DFT results

PBEsol gives MoSi2Ta (R-3m, No. 166) an E_f of 0.08 eV per atom. rVV10 gives VMnP2S6 (C2) an E_f of -0.57 eV per atom. r2SCAN predicts that low-temperature AsLi3O4 (remark: doubtful: it includes the strain energy of another functional's geometry) has an E_f of -2.13 eV per atom. Experiment gives it a formation enthalpy of -1702 kJ/mol, or -2.205 eV/atom (298 K, Barin's thermochemical tables). PET-OMat-S (machine-learned potential) predicts that GeSi4C4Sn (Imm2) has an E_f of 0.22 eV per atom. LDA gives HfSe6Sn2 (P-3m1, No. 164) (remark: doubtful: it includes the strain energy of another functional's geometry) an E_f of -0.69 eV per atom. PBE+U predicts that Ni2O7Sr4 (Cmce, No. 64) has an E_f of -2.33 eV per atom. PBE gives GaPb11V12Zr2 (P-6m2, No. 187) an E_f of 0.14 eV per atom. SevenNet-l3i5 (machine-learned potential) predicts that PtNi3Ge2Si2 (P4mm) has an E_f of -0.34 eV per atom.